Simulation summary

DFT-PBE gives ordered Ba0.5Ca0.5HfO3 (space group P4/mmm, no. 123) a theoretical band gap Eg of 3.7 eV.
GLLB-SC gives a two-dimensional crystal of In3Al2GaSe4Te2 an average electron effective mass of 0.25 m_0.
revPBE+D3 gives Zn6S3Te2Se (space group P31m, no. 157) a reciprocal of the direction-averaged inverse hole effective mass of 0.328 m_0.
DFT-PBEsol gives Hf2Nb2CN3 (space group Pm) (+1.5% biaxial strain in the (001) plane, other dimensions held) a DOS within ~0.2 eV of EF of 0.318 states/eV per atom, an E_strained − E_unstrained of 10.09 meV per atom and a mean biaxial stress (tension positive) of 9.636 GPa.
PET-OMAD-S (machine-learned potential) predicts that PtPdGeSi (space group Pm, no. 6) (remark: without LO-TO splitting) has a maximum zone-center phonon frequency (no LO-TO splitting) of 378 cm⁻¹.
SevenNet-0 (machine-learned potential) gives a two-dimensional crystal of TiO2 (titanium(IV) oxide) a formation enthalpy of -3.0 eV/atom.
SevenNet-0 (machine-learned potential) gives PbCdSeTe (space group R3m) (+3% uniaxial strain along [11-20]) an E_strained − E_unstrained of 2.452 meV per atom and a σ (uniaxial, tension positive) of 0.869 GPa.
MACE-MPA-0 (machine-learned potential) predicts that HfZr2S6 (hafnium zirconium sulfide) (space group I4/mmm, no. 139) (remark: without LO-TO splitting) has a maximum zone-center phonon frequency (no LO-TO splitting) of 280 cm⁻¹.
DFT (LDA) predicts that Ga2PAs (space group Cm) has a theoretical direct band gap of 0.657 eV. In experiments on GaP0.5As0.5 (alloy, F-43m), the smallest direct gap is 2.04 eV (polycrystal, 1e+17 carriers per cm³, 300 K, electroreflectance).
DFT-PBE predicts that intermetallic La3Sn (space group Pm-3m, no. 221) has a lowest ω_opt(Γ) (< 0 if imaginary) of 72.47 cm⁻¹.
DFT-PBEsol gives Rb4TiPtBr12 (rubidium titanium platinum bromide) (space group P-3m1, no. 164) an atomic volume of 32 Å³/atom.
DFT-PBEsol gives SnZnTe2 (space group Cm) a mean Zn-site bond distance (CN = 6) of 2.974 Å.
DFT-r2SCAN gives spinel Y2CdS4 (space group Fd-3m) (-0.5% biaxial strain in the (001) plane) a lowest ω_opt(Γ) (< 0 if imaginary) of 59.64 cm⁻¹, a direction-averaged optical dielectric constant of 5.531 and a polarization-averaged long-wavelength refractive index of 2.352.
MACE-MPA-0 (machine-learned potential) predicts that zincite (zinc monoxide) (+1.5% biaxial strain in (0001), no Poisson relaxation) has an E_strained − E_unstrained of 5.016 meV per atom and a mean biaxial stress (tension positive) of 4.145 GPa.
PW91 gives La2Au4AgPb (space group R-3m) (-3% biaxial strain in the (10-10) plane) a DOS within ~0.2 eV of EF of 0.475 states/eV per atom.
MACE-MPA-0+D3(BJ) (machine-learned potential) gives Y4AsO4Cl (space group P2/m, no. 10) an atomic volume of 17 Å³/atom.
PBE+D3(BJ) predicts that ordered InSe0.5S0.5 (space group R3m, no. 160) has a reciprocal of the direction-averaged inverse hole effective mass of 0.209 m_0, a GH of 15.96 GPa, an E_Hill of 40.30 GPa, an elastic tensor component C11 of 69.53 GPa and an elastic tensor component C12 of 22.40 GPa.
MACE-MPA-0 (machine-learned potential) predicts that 2H delafossite copper(I) gallium oxide has an atomic volume of 11 Å³/atom. In the lab, CuGaO2 (R-3m) shows a volume of 11.32 Å³/atom (diffraction).
BLYP gives Sb4Al2N3As3 (space group P3m1, no. 156) (in the In4Al2N3As3 lattice) a DOS within ~0.4 eV of EF of 0.358 states/eV per atom.
DFT-PBEsol gives GaPO4 (space group P3121) (at 15 GPa) an atomic volume of 10 Å³/atom. When GaPO4 (C2221) at ambient pressure is measured, the volume is 13.89 Å³/atom (diffraction).
DFT-r2SCAN predicts that NbVN2 (niobium vanadium nitride) (space group Cm, no. 8) has a DOS within ~0.4 eV of EF of 0.146 states/eV per atom and an energy relative to the Pmm2 ordering of -11.64 meV per atom.
DFT-PBEsol gives intermetallic MnFeCo2Ni4 (space group Pmm2, no. 25) (+1% uniaxial deformation along [001], cell otherwise fixed) a total magnetic moment per atom of 1.3 μ_B/atom.
DFT-PBEsol predicts that CsGeCl3 (cesium trichlorogermanate) (space group R3m, no. 160) has a theoretical band gap Eg of 1.0 eV.
DFT-PBE predicts that Cd4SbB3O10 (space group Cm, no. 8) (-2% (010) biaxial strain) has an E_strained − E_unstrained of 5.368 meV per atom and a mean biaxial stress (tension positive) of -3.270 GPa.
DFT-PBEsol gives Ni2InSb (nickel indium antimonide) (space group Pmn2_1, no. 31) an a of 3.843 Å, a b of 6.098 Å, a unit-cell edge length c of 5.478 Å, a density ρ of 9.158 g/cm³, a mean nearest-neighbor separation of 2.560 Å and a shortest Sb–X distance (X in the first shell) of 2.511 Å.
DFT-PBEsol gives hexagonal Mn3Ga (space group P6_3/mmc, no. 194) (remark: not the ground state) a total magnetic moment per atom of 0.9 μ_B/atom. When it is measured, the saturation moment per atom is 0.015 μB (Ni3Sn type (D0_19), 0 K, from saturation magnetization).
PET-MAD-S 1.6 (machine-learned potential) gives NaBr (space group P63/mmc) (started as P-62m) a Debye temperature ΘD from the average sound velocity of 195.7 K. Experimentally, NaBr (NaCl structure, Fm-3m) has a Debye temperature of 224 K (from elastic constants, near 0 K).
DFT-PBEsol predicts that TaWCN (space group Pmm2, no. 25) (+2% biaxial strain in (001), no Poisson relaxation) has a theoretical band gap Eg of 0.0 eV.
DFT-PBEsol predicts that Fe5Ni (space group Cmmm) has a longest Ni–neighbour distance in the first coordination sphere of 2.413 Å.
DFT-PBEsol gives BaSnF4 (barium tin tetrafluoride) (space group P2_1, no. 4) an atomic volume of 18 Å³/atom.
DFT (LDA) gives spinel Mg2VO4 (AFM, alternating (001) planes) a maximum atom-resolved spin moment of 1.004 Bohr magnetons.
DFT-PBE gives ordered AlP0.25As0.75 (space group Amm2, no. 38) (-2.4% biaxial strain in (001), no Poisson relaxation) a theoretical band gap Eg of 1.2 eV.